Simulation summary

Experiment gives PtSb2 (Pa-3) a C11 of 260 GPa (pyrite, single crystal, 298 K, ultrasonic pulse-echo) and a C12 of 68 GPa (pyrite, single crystal, 298 K, ultrasonic pulse-echo).
Task: estimate the BEEF-vdW result for pyrite-type PtSb2 [Pa-3].
Answer: isotropic modulus of rigidity 48.8 GPa, Young's modulus (isotropic average) 124 GPa, Poisson's ratio of a randomly oriented polycrystal 0.273, elastic constant C11 186 GPa, elastic constant C12 43.5 GPa and elastic constant C13 43.5 GPa

Measurements on CsF (Fm-3m) find a shear modulus of 9.61 GPa (NaCl structure, polycrystal, 298 K, Voigt-Reuss-Hill average of single-crystal constants, from single-crystal elastic constants), a Young's modulus of 25.41 GPa (NaCl structure, polycrystal, 298 K, Voigt-Reuss-Hill average of single-crystal constants, from single-crystal elastic constants), a Poisson's ratio of 0.323 (NaCl structure, polycrystal, 298 K, Voigt-Reuss-Hill average of single-crystal constants, from single-crystal elastic constants), a C11 of 44.06 GPa (NaCl structure) and a C12 of 13.8 GPa (NaCl structure).
Q: What does revPBE+D3 give for rock-salt CsF [Fm-3m]?
A: The isotropic modulus of rigidity is 9.20 GPa, the Young's modulus (isotropic average) is 23.7 GPa, the Poisson's ratio of a randomly oriented polycrystal is 0.291, the elastic constant C11 is 35.7 GPa, the elastic constant C12 is 10.5 GPa and the elastic constant C13 is 10.5 GPa.

Experimentally, Bi12TiO20 (I23) has a C11 of 112 GPa (295 K, piezoelectric resonance) and a C12 of 28 GPa (295 K).
Q: What does r²SCAN+D4 give for Bi12TiO20 [I23]?
A: The isotropic modulus of rigidity is 34.2 GPa, the Young's modulus (isotropic average) is 87.2 GPa, the Poisson's ratio of a randomly oriented polycrystal is 0.276, the elastic constant C11 is 134 GPa, the elastic constant C12 is 30.2 GPa and the elastic constant C13 is 30.2 GPa.

Task: estimate the PBEsol result for W5B21 [P63/m].
Answer: isotropic modulus of rigidity 250 GPa, Young's modulus (isotropic average) 585 GPa and Poisson's ratio of a randomly oriented polycrystal 0.169